Computed values

At the DFT-r2SCAN level, MoGe [P213] shows an average volume per atom of 15.3 Å³/atom.
According to DFT-r2SCAN, Hf3TiN4 [Pm-3m] has an average volume per atom of 11.2 Å³/atom.
At the DFT-r2SCAN level, O₄Pd₂Y [I4₁/a] shows an average volume per atom of 11.8 Å³/atom.
According to r2SCAN+U, NiO₃Si [C2/c] has an average volume per atom of 10.7 Å³/atom.
According to DFT-r2SCAN, Y2Hf2N3 [C2/m] has an average volume per atom of 15.1 Å³/atom.
According to DFT-r2SCAN, SbSc₃Te₃ [Pmmm] has an average volume per atom of 28.7 Å³/atom.
At the DFT-r2SCAN level, NaAgGa2O4 [I-4] shows an average volume per atom of 13.2 Å³/atom.
At the DFT-r2SCAN level, weberite Ca₂O₇Sb₂ shows an average volume per atom of 12.7 Å³/atom. Measurements on Ca2O7Sb2 (Fd-3m) find a volume of 12.27 Å³/atom (diffraction).
At the DFT-r2SCAN level, Y4Pd3Pb4 [R3] shows an average volume per atom of 26.5 Å³/atom.
According to r2SCAN+rVV10, Bi₄Hg₃Sb₂ [P3̄m1] has an average volume per atom of 31.1 Å³/atom.
According to DFT-r2SCAN, CaO₄Sc₂ [Pnma] has an average volume per atom of 11.7 Å³/atom. When it is measured, the volume is 12.20 Å³/atom (diffraction).
At the DFT-r2SCAN level, NbReTa₂ [Fm3̄m] shows an average volume per atom of 16.9 Å³/atom.
At the DFT-r2SCAN level, IrLi₅Zn₂ [R3̄m] shows an average volume per atom of 15.1 Å³/atom.
At the DFT-r2SCAN level, Lu₂PbS₄ [Pnma] shows an average volume per atom of 23.5 Å³/atom.
At the DFT-r2SCAN level, Zr6ZnSn [P-6m2] shows an average volume per atom of 21.6 Å³/atom.
According to DFT-r2SCAN, CuS₁₀Ti₅ [P1̄] has an average volume per atom of 18.4 Å³/atom.
At the DFT-HSE06 level, La₆O₁₂W [R3̄] shows an average volume per atom of 15.9 Å³/atom.
According to DFT-HSE06, As₃PSi₂Zn₂ [C2] has an average volume per atom of 21.0 Å³/atom.
According to DFT-r2SCAN, TiRhAs [Pnma] has an average volume per atom of 14.9 Å³/atom. Measurements on TiRhAs (Pnma) find a volume of 14.88 Å³/atom (diffraction).
According to DFT-r2SCAN, B₄BeCr₅ [P4/m] has an average volume per atom of 8.5 Å³/atom.
At the DFT-r2SCAN level, Fe₄Ge₂Y [P4₂/mnm] shows an average volume per atom of 15.2 Å³/atom.
At the DFT-r2SCAN level, B₂OsTb [Pnma] shows an average volume per atom of 12.5 Å³/atom.
According to r2SCAN+U, CaCo₂O₄ [I4₁/a] has an average volume per atom of 11.1 Å³/atom.
At the DFT-r2SCAN level, η-Hf₃N₂ [R3̄m] shows an average volume per atom of 13.9 Å³/atom.
At the DFT-r2SCAN level, Ag₂Cl₃Li [Cmc2₁] shows an average volume per atom of 24.3 Å³/atom.
According to DFT-r2SCAN, Na₂O₂ [Immm] has an average volume per atom of 12.9 Å³/atom. In experiments on Na2O2 (P-62m), the volume is 12.48 Å³/atom (diffraction).
At the r2SCAN+rVV10 level, chalcopyrite-type GeP₂Zn shows an average volume per atom of 19.7 Å³/atom. Measurements on it find a volume of 20.05 Å³/atom (diffraction).
At the rev-vdW-DF2 level, A7 Sb shows an average volume per atom of 31.3 Å³/atom. In the lab, Sb (R-3m) shows a volume of 30.14 Å³/atom (diffraction).
At the DFT-r2SCAN level, MnFeB2 [Amm2] shows an average volume per atom of 8.3 Å³/atom.
According to DFT-r2SCAN, BHf₂N [Cmcm] has an average volume per atom of 12.3 Å³/atom.
According to r2SCAN+U, CoF₆Ra [R3̄m] has an average volume per atom of 14.3 Å³/atom.
According to HSE06+D3, Cd₃Se₄TeZn₂ [Imm2] has an average volume per atom of 26.3 Å³/atom.